Computed values

crystal; symmetry; case; method; atomic volume [A^3/atom]; measured
AlGaZnSe4; I-4, #82; -; LDA; 22.9; -
ZrO2; P42/nmc; -1.2% biaxial strain in the (001) plane; CHGNet 0.3.0 (machine-learned potential); 11.5; unstrained ZrO2 (P42/nmc): volume 11.16 Å³/atom (diffraction)